{"compound": "UAs2", "space_group": "Pnma", "method": "LDA", "magnetization M [μB per atom]": 0.6}
{"compound": "NaRuBiSbO6", "space_group": "R3", "system": "-1.2% biaxial strain in the (0001) plane", "method": "PBEsol", "magnetization M [μB per atom]": 0.1}
{"compound": "FeCo6Ga3", "space_group": "P21/m", "system": "uniaxially strained by +1.5% along [100]", "method": "HSE06", "magnetization M [μB per atom]": 1.2}
{"compound": "LaMn2Si2C", "space_group": "P4/mmm", "system": "(001)-layered antiferromagnetic order", "method": "PBEsol", "magnetization M [μB per atom]": 0.0}
{"compound": "FeIrAs", "space_group": "P-62m", "system": "on the lattice of FeCoAs", "method": "TM", "magnetization M [μB per atom]": 0.7}
{"compound": "BaGd2Se3", "space_group": "P-3m1", "method": "HSE06", "remark": "not the ground state", "magnetization M [μB per atom]": 2.4}
{"compound": "BaFeS2O8", "space_group": "P-3m1", "method": "HSE06", "magnetization M [μB per atom]": 0.3}
{"compound": "YFe3", "space_group": "R-3m", "method": "r2SCAN", "magnetization M [μB per atom]": 1.6, "expt.": "saturation moment per atom 1.31 μB"}
{"compound": "MnPd", "space_group": "P4/mmm", "system": "+1% isotropic strain within the (001) plane", "method": "PBEsol", "remark": "not the ground state", "magnetization M [μB per atom]": 2.2}
{"compound": "Co2CuAl", "space_group": "P4/mmm", "system": "on the lattice of Ru2CuAl", "method": "r2SCAN", "magnetization M [μB per atom]": 0.7}
{"compound": "V2CoNiSi2", "space_group": "P-4m2", "system": "+1% biaxial strain in the (001) plane, other dimensions held", "method": "optB88-vdW", "remark": "doubtful", "magnetization M [μB per atom]": 0.1}
{"compound": "ScFe2Ga4", "space_group": "I4/mmm", "system": "pressurized to 8 GPa", "method": "r2SCAN", "magnetization M [μB per atom]": 0.6}
{"compound": "CuCo2Sn2", "space_group": "Pmma", "system": "+0.8% biaxial strain in the (100) plane", "method": "PBEsol", "magnetization M [μB per atom]": 0.1}
{"compound": "CrIr4Rh2Pd", "space_group": "P-4m2", "method": "vdW-DF", "magnetization M [μB per atom]": 0.1}
{"compound": "infinite-layer YNiO2", "space_group": "P4/mmm", "method": "PBEsol+U+SOC", "remark": "doubtful", "magnetization M [μB per atom]": 0.0}
{"compound": "Hf3ZrFe8", "space_group": "R3m", "method": "r2SCAN", "magnetization M [μB per atom]": 1.2}
{"compound": "NiPd2Fe", "space_group": "P4/mmm", "system": "+2% biaxial strain in the (001) plane, other dimensions held", "method": "LDA", "magnetization M [μB per atom]": 1.1}
{"compound": "Fe3Cu4", "space_group": "R3", "system": "same cell size and shape as Fe3Ni4", "method": "PBEsol", "magnetization M [μB per atom]": 1.0}
{"compound": "MnIrCoGe", "space_group": "F-43m", "method": "PBEsol+SOC", "magnetization M [μB per atom]": 1.2}
{"compound": "Mn3Fe3PtPd", "space_group": "P4mm", "system": "same cell size and shape as Mn3Fe3PtNi", "method": "N12", "remark": "doubtful", "magnetization M [μB per atom]": 0.5}
{"compound": "MnRh2Se4", "space_group": "C2/m", "system": "on the lattice of CoRh2Se4", "method": "PBEsol", "magnetization M [μB per atom]": 0.4}
{"compound": "Y3Fe3Sn", "space_group": "Cmcm", "method": "HSE06", "magnetization M [μB per atom]": 0.9}
{"compound": "CaInVF6", "space_group": "P312", "method": "HSE06", "magnetization M [μB per atom]": 0.2}
{"compound": "CaFeTeO6", "space_group": "P312", "system": "magnetic configuration: parallel", "method": "HSE06", "magnetization M [μB per atom]": 0.2}